Simulation summary

r²SCAN gives Y2HfScZn12 (space group P-6m2) a density of electronic states g(E) within roughly 0.4 eV on either side of the Fermi level of 0.411 states/eV per atom.

WC predicts that Ni8PdAuSn2 (space group P-1) (at 2.5 GPa) has a density of electronic states g(E) within roughly 0.4 eV on either side of the Fermi level of 1.316 states/eV per atom.

r²SCAN predicts that Mn6B2Si (space group Immm) (-1.6% biaxial strain in the (100) plane) has a density of electronic states g(E) within roughly 0.4 eV on either side of the Fermi level of 1.000 states/eV per atom, a strain energy E_s of 9.064 meV/atom and an avg. in-plane stress (+ = tension) of -9.666 GPa.

HSE predicts that HfZr6In (space group Cmmm) (P4/mmm order) has a density of electronic states g(E) within roughly 0.4 eV on either side of the Fermi level of 0.920 states/eV per atom.

v2-sregTM predicts that PbO2 (space group Pnma) has a density of electronic states g(E) within roughly 0.4 eV on either side of the Fermi level of 0.566 states/eV per atom.

WC predicts that Ga6PSb5 (space group Pmmm) (on the lattice of In6PSb5) (remark: doubtful: the cells may differ in a second way, such as a distortion that only some of them made, so their differences needn't come from the stated change) has a density of electronic states g(E) within roughly 0.4 eV on either side of the Fermi level of 0.469 states/eV per atom.

GGA-PBEsol gives Au7Cu2In2 (space group Immm) a density of electronic states g(E) within roughly 0.4 eV on either side of the Fermi level of 0.313 states/eV per atom.

optB86b-vdW gives VAu2 (space group Cmcm) (+3.6% biaxial strain in the (010) plane) a density of electronic states g(E) within roughly 0.4 eV on either side of the Fermi level of 0.955 states/eV per atom and a maximum local spin moment of 1.932 μ_B.

optB88-vdW predicts that La2SbSe (space group Fd-3m) has a density of electronic states g(E) within roughly 0.4 eV on either side of the Fermi level of 0.462 states/eV per atom.

LDA predicts that MnIn12 (space group Im-3) (at 3 GPa) has a density of electronic states g(E) within roughly 0.4 eV on either side of the Fermi level of 0.521 states/eV per atom, a spin polarisation in the vicinity of the Fermi level of -18.89 % and a maximum local spin moment of 3.223 μ_B.

r²SCAN predicts that PuIn2 (space group Cmmm) (+2.25% biaxial strain in the (100) plane) (remark: not the ground state; doubtful: it relaxed to a cell whose proportions differ from the given one's by over 8%) has a density of electronic states g(E) within roughly 0.4 eV on either side of the Fermi level of 1.337 states/eV per atom, a maximum local spin moment of 5.347 μ_B, a strain energy E_s of 4.095 meV/atom and an avg. in-plane stress (+ = tension) of 1.887 GPa.

GGA-PBEsol predicts that ZrSi3 (space group Pm-3m) has a density of electronic states g(E) within roughly 0.4 eV on either side of the Fermi level of 0.501 states/eV per atom, a Hill-averaged shear modulus G_H of 47.48 GPa, a Hill Young's modulus E_H of 126.2 GPa, a polycrystalline Poisson's ratio ν (Hill average) of 0.329, a longitudinal wave velocity of the polycrystalline aggregate of 6.277 km s⁻¹ and a shear sound speed (polycrystalline) of 3.168 km s⁻¹.

GGA-PBEsol predicts that Al3Ga4N4As3 (space group Imm2) has a density of electronic states g(E) within roughly 0.4 eV on either side of the Fermi level of 0.114 states/eV per atom.

r2SCAN+rVV10 gives NbW3Se5Te3 (space group P3m1) (+3% uniaxial strain along [0001]) a density of electronic states g(E) within roughly 0.4 eV on either side of the Fermi level of 0.256 states/eV per atom, a strain energy E_s of 2.556 meV/atom and an applied uniaxial stress (σ > 0 for tension) of 1.084 GPa.

LDA gives NbZr3Se6Te2 (space group P3m1) a density of electronic states g(E) within roughly 0.4 eV on either side of the Fermi level of 0.599 states/eV per atom.

r²SCAN predicts that W6Ni7 (space group R-3m) (+1.5% biaxial strain in the (0001) plane) has a density of electronic states g(E) within roughly 0.4 eV on either side of the Fermi level of 1.060 states/eV per atom, a strain energy E_s of 9.780 meV/atom and an avg. in-plane stress (+ = tension) of 8.055 GPa.

HISS predicts that ZrCoSi (space group Pnma) (+3% biaxial strain in the (100) plane, other dimensions held) has a density of electronic states g(E) within roughly 0.4 eV on either side of the Fermi level of 0.429 states/eV per atom, a strain energy E_s of 34.11 meV/atom and an avg. in-plane stress (+ = tension) of 11.83 GPa.

mBEEF predicts that HfWO4 (space group I41md) has a density of electronic states g(E) within roughly 0.4 eV on either side of the Fermi level of 0.361 states/eV per atom.

GGA-PBEsol gives PdNi (space group Cmcm) (spins alternating (001) planes) a density of electronic states g(E) within roughly 0.4 eV on either side of the Fermi level of 2.179 states/eV per atom, a maximum local spin moment of 0.358 μ_B and an E − E(FM start) of 79.43 meV per Ni atom.

GGA-PBEsol gives Sr2LaFe3O9 (space group P-3m1) a density of electronic states g(E) within roughly 0.4 eV on either side of the Fermi level of 0.327 states/eV per atom, a spin polarisation in the vicinity of the Fermi level of -50.89 % and a maximum local spin moment of 2.684 μ_B. Measurements on Sr2LaFe3O9 (P-3c1) find an ordered moment of 3.28 μB (for Fe, 5 K, neutron powder diffraction).

r²SCAN predicts that Sr2CaLaNi8 (space group R3m) (at 12 GPa) has a density of electronic states g(E) within roughly 0.4 eV on either side of the Fermi level of 0.633 states/eV per atom.

LDA gives Ni7PtAl4 (space group Pm) a density of electronic states g(E) within roughly 0.4 eV on either side of the Fermi level of 0.579 states/eV per atom.

r2SCAN+rVV10 predicts that TiW (space group Cmmm) has a density of electronic states g(E) within roughly 0.4 eV on either side of the Fermi level of 1.211 states/eV per atom.

LDA predicts that Ti3VC3 (space group Cmcm) has a density of electronic states g(E) within roughly 0.4 eV on either side of the Fermi level of 0.466 states/eV per atom.